First-principles data

Cd$_7$S$_6$Se (No. 160) (under biaxial strain of -0.5% in the (0001) plane) was studied in PW91, where its calculated band-gap energy equals 0.74 eV.

GaZn$_2$K (No. 216) was studied in rVV10, where its formation energy equals 0.15 eV/atom.

Within SevenNet-l3i5 (machine-learned potential), TeGeO$_4$ (No. 65) is found to have a B$_0$ of 179 GPa.

Within DFT-PBE, InCd$_3$ (No. 221) is found to have a density of states N(E) averaged over approximately E$_F$ ± 0.2 eV of 0.333 states/eV per atom and a Fermi velocity averaged over the Fermi surface of 14.66 10⁵ m/s.

Within EAM (force field), Pt2Cu3Al5 (P4/mmm) (remark: doubtful: it relaxed to a cell whose proportions differ from the given one's by over 8%) is found to have an elastic stiffness constant C$_{11}$ of 83.16 GPa, an elastic stiffness constant C$_{12}$ of 112.0 GPa, an elastic stiffness constant C$_{13}$ of 94.30 GPa, an elastic stiffness constant C$_{33}$ of 194.1 GPa and an elastic stiffness constant C$_{44}$ of 40.80 GPa.

SnZrHf$_2$O$_8$ (No. 160) was studied in DFT-PBE, where its lattice parameter a equals 3.588 Å, its lattice constant c equals 36.03 Å, its mass per unit volume equals 8.619 g/cm^3 and its avg. NN distance r$_{NN}$ equals 2.205 Å.

AlB2-type scandium diboride (uniaxial strain ∥ [11-20]: +2%) was studied in DFT-r2SCAN (remark: without LO-TO splitting), where its top zone-centre optical mode equals 781 cm^-1.

platinum silicide (PtSi) (No. 62) (under 12 GPa pressure) was studied in DFT-PBEsol, where its lattice parameter a equals 5.486 Å, its lattice parameter b equals 3.538 Å, its lattice constant c equals 5.822 Å, its mass per unit volume equals 13.12 g/cm^3, its avg. NN distance r$_{NN}$ equals 2.405 Å and its closest interatomic contact involving platinum equals 2.405 Å. In the lab, PtSi (MnP type, Pnma) at ambient pressure shows a density of 12.394 g/cm³ (X-ray density). In the lab, PtSi (Pnma) shows a = 5.595, b = 3.603, c = 5.932 Å (diffraction, on the paper's own axes).

Within DFT-PBE, Zn4S2SeTe (P1) is found to have a lattice parameter a of 4.037 Å, a lattice parameter b of 6.979 Å, a lattice constant c of 6.983 Å, a mass per unit volume of 4.769 g/cm^3 and an avg. NN distance r$_{NN}$ of 2.415 Å.

Within DFT-PBE, GdZn (Pm-3m) is found to have a calculated band-gap energy of 0.00 eV.

Within DFT-PBEsol, GeSi$_2$N$_4$ (No. 6) (under biaxial strain of -1.5% in the (001) plane) is found to have a lattice parameter a of 7.642 Å, a lattice parameter b of 2.922 Å, a lattice constant c of 7.812 Å, a mass per unit volume of 4.031 g/cm^3, an avg. NN distance r$_{NN}$ of 1.746 Å and a shortest Ge–neighbor distance in the first coordination shell of 1.782 Å.

Within rev-vdW-DF2, Cd$_2$SSe (No. 38) is found to have a formation energy of -0.43 eV/atom.

Within DFT-PBE, AlInAsSb (No. 160) (under 1 GPa pressure) (remark: doubtful: the gap is so narrow that the bands may be crossed or inverted) is found to have a calculated direct gap E$_g$,dir of 0.072 eV.

tetragonal NaBiF2Br2 (P4mm) (+2% (001) biaxial strain) was studied in DFT-PBEsol (remark: without LO-TO splitting), where its top zone-centre optical mode equals 281 cm^-1.

Within DFT-r2SCAN, ZnCd$_2$MgTe$_4$ (No. 6) (under 3 GPa pressure) is found to have a hole effective mass (harmonic mean over directions) of 0.285 m_0.

Ni2Ge (P63/mmc) (at 6 GPa) was studied in DFT-r2SCAN, where its lattice parameter a equals 3.948 Å, its lattice constant c equals 4.972 Å, its mass per unit volume equals 9.402 g/cm^3, its avg. NN distance r$_{NN}$ equals 2.348 Å and its mean distance between the germanium site and the 11 closest atoms equals 2.490 Å. Experimentally, Ni2Ge (NiAs type, P63/mmc) at ambient pressure has a = 3.95, c = 5.04 Å.

Ga$_2$InScO$_6$ (No. 164) was studied in MACE-MPA-0 (machine-learned potential), where its B$_0$ equals 166 GPa.

Within DFT-PBE, Ti$_2$ZrHfN$_4$ (No. 8) (uniaxial strain ∥ [010]: -1.5%) is found to have a calculated band-gap energy of 0.00 eV.

HfZr$_2$Se$_6$ (No. 164) was studied in SevenNet-0 (machine-learned potential), where its formation energy equals -1.17 eV/atom.

Within DFT-r2SCAN, Al7P3As2Sb2 (R3m) is found to have a formation energy of -0.51 eV/atom.

YSc2InN4 (R-3m) (-1.2% uniaxial strain along [0001]) was studied in PET-MAD-S 1.6+D3(BJ) (machine-learned potential), where its cell volume per atom equals 12.2 Å³ per atom.

Within PET-OMat-S (machine-learned potential), ZnCd$_2$MgS$_4$ (No. 6) (remark: without LO-TO splitting) is found to have a top zone-centre optical mode of 323 cm^-1.

Ti2Au (I4/mmm) (at 1.5 GPa) was studied in DFT-PBEsol, where its cell volume per atom equals 16.5 Å³ per atom.

HfAl$_2$MgO$_6$ (No. 123) was studied in DFT-PBE, where its Debye temperature Θ$_D$ from the average sound velocity equals 675.5 K.

Within GW (G0W0 from PBE), lithium bromide (LiBr) (No. 186) (at the lattice parameters of LiCl) is found to have a calculated band-gap energy of 7.99 eV. Measurements on unstrained LiBr (rock salt, Fm-3m) find a band gap of 7.6 eV (mostly low-temperature values).

In3Al3PAs5 (P3m1) was studied in DFT (LDA), where its elastic stiffness constant C$_{13}$ equals 38.46 GPa, its elastic stiffness constant C$_{33}$ equals 132.5 GPa, its elastic stiffness constant C$_{44}$ equals 29.72 GPa, its Poisson's ratio ν$_H$ in the Hill approximation equals 0.287, its empirically predicted hardness H$_V$ equals 5.164 GPa and its speed of sound (longitudinal, polycrystalline) equals 4.931 km/s.

GaIn$_3$P$_4$ (No. 215) was studied in GLLB-SC, where its hole effective mass (harmonic mean over directions) equals 0.208 m_0.

Within DFT (LDA), L11 CuNi (No. 166) (under biaxial strain of -1% in the (0001) plane) (remark: doubtful) is found to have a net magnetic moment μ of 0.00 μ_B/atom.

alpha-quartz silica (No. 154) was studied in revPBE, where its calculated band-gap energy equals 5.78 eV. As measured, it has a band gap of 9.0 eV (quartz, approximate).

Within DFT-PBEsol, cubic barium titanate (under biaxial strain of +2.4% in the (001) plane) is found to have an energy relative to the unstrained structure of 14.15 meV per atom and a direction-averaged in-plane stress σ$_{ip}$ (positive for tension) of 7.480 GPa.

Within DFT-PBE, NiPdCoFe (No. 47) is found to have a net magnetic moment μ of 1.40 μ_B/atom. Experiment gives NiPdCoFe (alloy, Fm-3m) a saturation moment per atom of 1.453 μB (50 K, isothermal magnetization).

Within DFT-PBE, bismuth oxyselenide (Bi$_2$O$_2$Se) (No. 139) (under biaxial strain of +3.6% in the (110) plane) is found to have an energy relative to the unstrained structure of 21.31 meV per atom and a direction-averaged in-plane stress σ$_{ip}$ (positive for tension) of 4.515 GPa.